Computed values

ScAl2CNO in No. 166 by SevenNet-l3i5+D3(BJ) (machine-learned potential) (remark: without LO-TO splitting) -> highest phonon wavenumber at q = 0 (without LO–TO splitting) 745 1/cm
Mn3Ga2Al in Cmmm, +1.5% shear strain between [010] and [001] by PET-OMat-S (machine-learned potential) (remark: without LO-TO splitting) -> highest phonon wavenumber at q = 0 (without LO–TO splitting) 318 1/cm
Mg2SSe in I41/amd, at 2 GPa by hybrid DFT (HSE06) (remark: without LO-TO splitting) -> highest phonon wavenumber at q = 0 (without LO–TO splitting) 302 1/cm
Sn4SSeTe2 in No. 166, at a pressure of 3 GPa by DFT (r2SCAN) (remark: without LO-TO splitting) -> highest phonon wavenumber at q = 0 (without LO–TO splitting) 201 1/cm
SrAgPO4 in No. 82, in the CaAgPO4 lattice by DFT (PBEsol) (remark: without LO-TO splitting) -> highest phonon wavenumber at q = 0 (without LO–TO splitting) 1021 1/cm
Ca2O2Cl3 in No. 12, ε_[100] = -2%, uniaxial by DFT (r2SCAN) (remark: without LO-TO splitting) -> highest phonon wavenumber at q = 0 (without LO–TO splitting) 1157 1/cm
CsNiH in Cmcm by DFT (r2SCAN) (remark: without LO-TO splitting) -> highest phonon wavenumber at q = 0 (without LO–TO splitting) 1495 1/cm
TiMoReS6 (titanium molybdenum rhenium sulfide) in No. 8, at a pressure of 1.5 GPa by r2SCAN+D3(BJ) (remark: without LO-TO splitting) -> highest phonon wavenumber at q = 0 (without LO–TO splitting) 434 1/cm
GdIr2Ga2 in I4/mmm, +1% uniaxial strain along [001] by DFT (PBEsol) (remark: without LO-TO splitting) -> highest phonon wavenumber at q = 0 (without LO–TO splitting) 264 1/cm
YAu2Ge2 in I4/mmm by optB88-vdW (remark: without LO-TO splitting) -> highest phonon wavenumber at q = 0 (without LO–TO splitting) 266 1/cm
YScAsTe in R3m by DFT (PBEsol) (remark: without LO-TO splitting) -> highest phonon wavenumber at q = 0 (without LO–TO splitting) 247 1/cm
HgZn4SSe4 in R3m, +0.5% biaxial strain in the (10-10) plane by DFT (PBEsol) (remark: without LO-TO splitting) -> highest phonon wavenumber at q = 0 (without LO–TO splitting) 311 1/cm
BaHfSb2O8 in No. 12 by DFT (PBEsol) (remark: without LO-TO splitting) -> highest phonon wavenumber at q = 0 (without LO–TO splitting) 832 1/cm
tetradymite-type Bi2Se2Te, +1.2% shear, axes [1-100] and [11-20] by HSE06+D3(BJ) (remark: without LO-TO splitting) -> highest phonon wavenumber at q = 0 (without LO–TO splitting) 181 1/cm [experimental value: unstrained Bi2Se2Te (rhombohedral tetradymite-type, R-3m): highest zone-centre phonon 159 cm⁻¹ (300 K, polarised micro-Raman)]
CMo2 in No. 164 by DFT (r2SCAN) (remark: without LO-TO splitting) -> highest phonon wavenumber at q = 0 (without LO–TO splitting) 601 1/cm
intermetallic Ta3W2Mo in No. 123 by HSE03 (remark: without LO-TO splitting) -> highest phonon wavenumber at q = 0 (without LO–TO splitting) 228 1/cm
VHfS3Se in No. 156 by r2SCAN+D3(BJ) (remark: without LO-TO splitting) -> highest phonon wavenumber at q = 0 (without LO–TO splitting) 350 1/cm
ZnPbSn2P3Sb in No. 1, (100) biaxial strain, ε = -1% by PET-OMAD-S (machine-learned potential) (remark: without LO-TO splitting) -> highest phonon wavenumber at q = 0 (without LO–TO splitting) 328 1/cm
MgSn3O4 (magnesium tin oxide) in No. 63 by MACE-MPA-0 (machine-learned potential) (remark: without LO-TO splitting) -> highest phonon wavenumber at q = 0 (without LO–TO splitting) 564 1/cm
intermetallic BaZnAuGa2 in No. 44 by PET-OMat-S (machine-learned potential) (remark: without LO-TO splitting) -> highest phonon wavenumber at q = 0 (without LO–TO splitting) 163 1/cm
SrAgCuGe2 (strontium silver copper germanide) in No. 119 by DFT (PBEsol) (remark: without LO-TO splitting) -> highest phonon wavenumber at q = 0 (without LO–TO splitting) 214 1/cm
CaRhNiSi2 (calcium rhodium nickel silicide) in No. 119, ε_[110] = +2.4%, uniaxial by DFT (r2SCAN) (remark: without LO-TO splitting) -> highest phonon wavenumber at q = 0 (without LO–TO splitting) 376 1/cm
baddeleyite-type TiO2, (001) biaxial strain, ε = +3% by DFT (PBEsol) (remark: without LO-TO splitting) -> highest phonon wavenumber at q = 0 (without LO–TO splitting) 738 1/cm [experimental value: unstrained TiO2 (P42/mnm): highest zone-centre phonon 828 cm⁻¹ (300 K, polarised Raman)]
CuScGeS4 in No. 82 by PET-OMat-S (machine-learned potential) (remark: without LO-TO splitting) -> highest phonon wavenumber at q = 0 (without LO–TO splitting) 356 1/cm